Calculations on cesium platinum phosphide (CsPt₂P₂) [C2/m, monoclinic] with r2SCAN yield an E_f of -0.66 eV/atom.
Calculations on Cu2Al2TeSe3 [C2] with r²SCANh yield an E_f of -0.72 eV/atom.
Calculations on a spinel cadmium aluminum sulfide(3 1 1) slab [Fd3̄m, cubic] with r2SCAN yield a surface formation energy of 0.61 J/m².
With r2SCAN, we obtain for Sr₂Ge₃O₈ [P6₃mc, hexagonal] a rigidity modulus of 31 GPa and a Young modulus of 85 GPa.
With HSE06, on the structure from r²SCAN+U, of the electrons alone, at long wavelengths, we obtain for NiWO₄ (nickel tungsten oxide) [P2/c, monoclinic] an index of refraction of 2.223 and a birefringence magnitude of 0.129.
Measurements on MoTe2 (P63/mmc) find a volume of 24.96 Å³/atom (diffraction). With rev-vdW-DF2, we obtain for α-molybdenum(IV) telluride a volume of 25.4 Å3/atom.
With HSE06, we obtain for scandium aluminum oxide (Sc₃AlO₆) [Cmc2₁, orthorhombic] (temperature: 300) a lattice thermal conductivity along the c axis at room temperature (BTE, HSE06) of 4.82 W/m-K.
Calculations on sillenite-type Bi₁₂O₁₆(PO₄) with r2SCAN yield an E_f of -1.42 eV/atom.
With r2SCAN, we obtain for bismuth zirconium oxide (BiZrO₄) [P1̄, triclinic] a density ρ of 7.59 g/cm3, a formation energy ΔE_cp relative to the most competing phases of 43 meV atom⁻¹ and a cohesive energy E_c of 5.58 eV/atom.
With HSE06, we obtain for Sb₄Se₃ [Pnma, orthorhombic] a calculated energy gap of 1.83 eV.
Calculations on CaTi(BO₃)₂ [R3̄, rhombohedral] with r2SCAN yield an E_f of -3.04 eV/atom.
Calculations on a BiGaTeO₆(0001) slab [P3̄1c, trigonal] with r2SCAN yield an IP of 5.48 eV.
Calculations on SnTe₂ (tin ditelluride) [I4̄2d, tetragonal] with a calculation of effective masses (r²SCAN on HSE06+D3's structure, without spin-orbit coupling) yield a separation ΔE between the top valence band and the next lower band at the hole band edge of 0.11 eV.
With r²SCAN with the coupling to phonons, we obtain for sodium zirconium nitride (NaZr₃N₄) [Pm3̄m, cubic] (spin-orbit: if heavy) a γ (r2SCAN, with SOC correction if any) of 3.66 mJ/(mol K²).
With r2SCAN, we obtain for Fe₄CoSiB₂ [I4/mcm, tetragonal] a density ρ of 7.11 g/cm3, a formation energy ΔE_cp relative to the most competing phases of 82 meV atom⁻¹, a cohesive energy E_c of 5.28 eV/atom and an electronic DOS g(E_F) of 0.73 per eV per atom.
Calculations on a KC₂O₂N₅(1 0 2̄) slab [P2₁/c, monoclinic] with r2SCAN yield a surface formation energy of 0.11 J/m².
Calculations on the Ta-V compound Ta₅V [Cmmm, orthorhombic] with r2SCAN yield an incompressibility of 189 GPa.
As measured, LaScO3 (Pnma) has a band gap of 6.0 eV (onset of optical conductivity). With HSE06, we obtain for orthorhombic LaScO3 [Pnma] a calculated energy gap of 5.85 eV.
Calculations on TiW4 [R-3m] with r2SCAN yield a calculated energy gap of 0.00 eV.
With r2SCAN, we obtain for scandium zirconium nitride (ScZr₃N₄) [R3̄m, rhombohedral] a net spin moment of 0.00 Bohr magnetons per atom.
With HSE06, we obtain for Ag₂Ga₂TeSe₃ [C2, monoclinic] (temperature: 300) a largest eigenvalue of the κ_l tensor at room temperature (HSE06 + BTE) of 1.23 W/m-K, an average lattice thermal conductivity without isotope scattering at room temperature from the Boltzmann transport equation using HSE06 of 1.15 W/m-K, a 4-phonon scattering normalised by total scattering for heat-transporting modes at room temperature (phonon Boltzmann equation, HSE06 hybrid DFT) of 22.0 %, a phonon mean free path at 50% cumulative lattice thermal conductivity at room temperature (BTE, HSE06) of 40.6 nm, an a-axis lattice thermal conductivity at room temperature (BTE, HSE06) of 1.11 W/m-K and a lattice thermal conductivity along the b axis at room temperature from the Boltzmann transport equation with HSE06 of 1.11 W/m-K.
With AMSET without the carriers' screening of phonons (r²SCAN's bands fitted to HSE06's, with spin-orbit coupling), we obtain for GaP (gallium monophosphide) a μ_e (AMSET, 600 K) of 112 cm2/V·s, an AMSET power factor at 600 K and optimal electron doping of 49.6 μW/(cm K²), a Seebeck coefficient calculated with AMSET at 600 K and an electron concentration of 10¹⁹ cm⁻³ of -410 μV/K, a peak n-type ZT at 600 K with an assumed lattice thermal conductivity of 1.45, a μ_e (AMSET, 600 K, second-best axis) of 112 cm2/V·s and an electron POP scattering rate at 600 K (undoped crystal) of 31.4 per ps.
Calculations on strontium terbium selenide (SrTb₂Se₄) [Pnma, orthorhombic] with r2SCAN yield an incompressibility of 54 GPa.
In experiments on Ca2Si (Pnma), the band gap is 0.9 eV (298 K, from conductivity slope or optical absorption edge, not stated which). With HSE06, we obtain for Ca2Si [Fm-3m] a calculated energy gap of 1.02 eV.